First-principles data

According to WC, Nb3N (Pnma) has a D(E) averaged from about 0.4 eV below to about 0.4 eV above EF of 0.542 states/eV per atom.

At the HSE06 level, hexagonal ordered V2Ge0.5Si0.5N(11-20) (P-6m2) (7.3 Å film) shows a D(E) averaged from about 0.2 eV below to about 0.2 eV above EF of 0.499 states/eV per atom.

At the HSE06 level, tetragonal Mg2Hf2Ti(110) (I4/mmm) (8.5 Å film) shows an electron work function of 3.74 eV.

At the r2SCAN level, bismuth replacing selenium in orthorhombic CuAlSeTe (I2_12_12_1) (1 in 8) shows a ΔE_sub of 2.47 eV.

At the SevenNet-l3i5 (machine-learned potential) level, trigonal Ni2CuAl2(11-20) (P3m1) (4.0 Å film) shows a surface formation energy of 1.45 J m⁻².

At the r2SCAN level, tetragonal ordered Ba0.25Ca0.75Se(110) (P4/mmm) (12.2 Å film) shows a calculated lowest direct band-gap energy E_dir of 2.417 eV.

At the r2SCAN level, the (100) surface of Nb4W5 (I4/mmm) (19.2 Å film) shows an avg. NN distance rNN of 2.723 Å, a film thickness t from the outermost nuclear positions of 17.58 Å and a shortest nearest-neighbor distance of 2.538 Å.

According to r2SCAN, tetragonal Cs2IrCl4Br2(101) (I4/mmm) (11.9 Å film) has an avg. NN distance rNN of 2.655 Å, a film thickness t from the outermost nuclear positions of 9.091 Å and a shortest nearest-neighbor distance of 2.336 Å.

At the r2SCAN level, platinum replacing iridium in A15 Nb3Ir (1 in 8) shows a D(E) averaged from about 0.4 eV below to about 0.4 eV above EF of 0.733 states/eV per atom.

At the PBEsol level, zinc-blende AlSb shows a Poisson's ratio νH in the Hill approximation of 0.273, a longitudinal sound velocity vl (polycrystalline) of 4.680 km s⁻¹, a transverse sound velocity vt of the polycrystalline aggregate of 2.614 km s⁻¹ and a θD from elastic constants of 280.9 K. In the lab, it shows a Poisson's ratio of 0.268 (isotropic average of measured elastic constants), a longitudinal speed of sound of 4.85 km/s (298 K), a transverse speed of sound of 2.84 km/s and a Debye temperature of 292 K.

At the r2SCAN+SOC level, monoclinic Ca8PtIn2(001) (C2/m) (20.2 Å film) (remark: doubtful: it includes the strain energy of another functional's geometry) shows a surface formation energy of 0.75 J m⁻².

According to r2SCAN, rhombohedral SrCaRuCuO6 (R3) (remark: doubtful) has a volume of 11.6 Å^3/atom.

According to r2SCAN, the (11-20) surface of BaSc2S3 (P-3m1) (7.6 Å film) has an electron work function of 2.22 eV.

At the r2SCAN+D3(BJ) level, an atomically thin sheet of orthorhombic ordered W0.5Mo0.5S1.5Se0.5 (Pmn2_1) (2 layers) shows a calculated E_gap of 1.19 eV.

At the PBEsol level, tetragonal RuIrCu (P4/nmm) shows an elastic constant C33 of 332.6 GPa, an elastic constant C44 of 171.5 GPa, a Poisson's ratio νH in the Hill approximation of 0.269, a longitudinal sound velocity vl (polycrystalline) of 5.561 km s⁻¹, a transverse sound velocity vt of the polycrystalline aggregate of 3.128 km s⁻¹ and a θD from elastic constants of 440.7 K.

According to r2SCAN, tetragonal Ir8Cu(100) (I4/mmm) (16.2 Å film) has a D(E) averaged from about 0.2 eV below to about 0.2 eV above EF of 1.211 states/eV per atom.

At the HSE06 level, tetragonal ordered In0.8Ga0.2P (I-4m2) shows a ΔHf of -0.35 eV per atom.

At the vdW-DF-C09 level, CsCl-type CsH (Pm-3m) shows a ΔHf of -0.46 eV per atom. In the lab, CsH (Fm-3m) shows a formation enthalpy of -12 kcal/mol (298 K).

According to r2SCAN, a neutral Al-on-Au antisite (9-fold site) in Sr2Au2Al (C2/m) (30-atom cell, from the pure elements) has a formation energy of 1.21 eV.

According to r2SCAN, a neutral missing nickel atom (site 2 of 2) in G-phase Ti6Ni7Al16 (29-atom cell) has an average outward displacement of the defect's nearest neighbors of -0.024 Å and a largest displacement magnitude among host-lattice atoms of 0.094 Å.

According to HISS, tetragonal Cr2CoB2(101) (P4/mbm) (5.2 Å film) (remark: doubtful) has a calculated E_gap of 0.41 eV.

At the PBEsol level, a neutral interstitial nitrogen atom in cubic PdCu4Sb (F-43m) (24-atom cell, from the pure elements) shows a formation energy of 1.78 eV.

According to PBEsol, the (010) surface of InBiS2 (C2/m) (7.4 Å film) has an ionization potential of 4.60 eV.

According to LDA, a (0001) thin film of Co (about 10 Å thick, with Fe for the outermost Co) has a magnetization M of 1.84 μB/atom.

At the r2SCAN level, Sc4AsTe2Se2 (C2/m) shows an average nearest-neighbor distance around Se (CN = 5) of 2.796 Å and an average nearest-neighbor distance around Te (CN = 5) of 2.920 Å.

According to r2SCAN, Ba3Pd2Cu2 (C2/m) has a unit-cell parameter a of 11.74 Å, a b-axis length of 4.437 Å, a c of 8.352 Å, a crystallographic density Dx of 6.296 g/cm³, an avg. NN distance rNN of 2.856 Å and a β (conventional cell) of 114.3 degrees.

According to r2SCAN, a neutral missing gallium atom in hexagonal CaYPd4Ga2 (P-6m2) (32-atom cell) has an average outward displacement of the defect's nearest neighbors of -0.001 Å and a largest displacement magnitude among host-lattice atoms of 0.066 Å.

According to vdW-DF2, Hf6Zn7 (R-3m) (remark: doubtful: it includes the strain energy of another functional's geometry) has a ΔHf of -0.15 eV per atom.

According to r2SCAN, a neutral missing fluorine atom in a sheet of ZrP2O6F2 (33-atom cell) (remark: doubtful) has an electron affinity (EA) of 4.12 eV.

According to TM, a (001) thin film of La5RuTe4 (about 10 Å thick (on the ordered crystal's own axes), with Ir for the outermost Ru) has a calculated E_gap of 0.00 eV.

According to BEEF-vdW, tetragonal Ti4Co(100) (I4/m) (3.5 Å film) has a D(E) averaged from about 0.2 eV below to about 0.2 eV above EF of 1.344 states/eV per atom.

According to HSE06, iron replacing vanadium in ilmenite-type CuVO3 (R-3) (1 in 8) has a calculated HOMO-LUMO energy gap ΔEHL of 0.301 eV, a total spin moment per cell of 3 μB and a maximum atom-resolved spin moment of 4.036 μB.